lead zirconium titanium oxide Pb<sub>3</sub>ZrTi<sub>2</sub>O<sub>9</sub> in P4mm, No. 99 by B3LYP → calculated widest gap near the Fermi level 3.276 eV, calculated gap between filled and empty levels 3.276 eV
In2AlPAs2 in Cm by mBJ → calculated widest gap near the Fermi level 1.313 eV, calculated gap between filled and empty levels 1.313 eV
Al2O3 in R-3, In substituting for Al (site 1 of 3), 1 in 16 by HSE06@PBE → calculated widest gap near the Fermi level 7.165 eV, calculated gap between filled and empty levels 7.165 eV; vs experimental value: undoped Al2O3 (phase not stated): band gap = 8.85 eV (perpendicular orientation)
normal spinel magnesium orthotitanate, Cl at the O position, 3.12% Cl-doped by vdW-DF2 → calculated widest gap near the Fermi level 3.433 eV, calculated gap between filled and empty levels 0.844 eV
InGaSe2 in P-6m2, Al substituting for Ga, 1 in 8 by HSE06@PBE → calculated widest gap near the Fermi level 1.141 eV, calculated gap between filled and empty levels 1.141 eV
barium gallium tantalum oxide Ba<sub>2</sub>GaTaO<sub>6</sub> in Fm-3m, No. 225 by B3LYP → calculated widest gap near the Fermi level 5.819 eV, calculated gap between filled and empty levels 5.819 eV
gallium aluminum phosphide Ga<sub>2</sub>AlP<sub>3</sub> in Cm, No. 8, neutral Ga monovacancy, cell size N<sub>atoms</sub> = 30 by PBEsol+D3 (remark: doubtful: the moment doesn't fit the electron count, so bands are partly filled on this k-mesh) → calculated widest gap near the Fermi level 1.239 eV, calculated gap between filled and empty levels 0.000 eV
double perovskite Cs2AgInF6 in Fm-3m by vdW-DF2 → calculated widest gap near the Fermi level 2.004 eV, calculated gap between filled and empty levels 2.004 eV
Al2PAs in P3m1, neutral P-on-As antisite, 36-atom cell by DFT-r2SCAN → calculated widest gap near the Fermi level 2.106 eV, calculated gap between filled and empty levels 2.106 eV
tungsten sulfoselenide in P-6m2, No. 187, Bi at the S position (site 2 of 2), 1 of 12 replaced by PBE+D3(BJ) (remark: doubtful: the moment doesn't fit the electron count, so bands are partly filled on this k-mesh) → calculated widest gap near the Fermi level 0.207 eV; vs experimental value: WSeS (P3m1): optical gap = 1.89 eV (film, 1 layer, 4 K, reflectance contrast and photoluminescence)
wolframite indium tantalate by rSCAN → calculated widest gap near the Fermi level 4.048 eV, calculated gap between filled and empty levels 4.048 eV
chalcopyrite copper gallium sulfide, Hg at the Ga position, 1 of 8 replaced by PBE+D3(BJ) → calculated widest gap near the Fermi level 0.733 eV, calculated gap between filled and empty levels 0.000 eV; vs experimental value: undoped CuGaS2 (chalcopyrite, I-42d): band gap = 2.4 eV (300 K)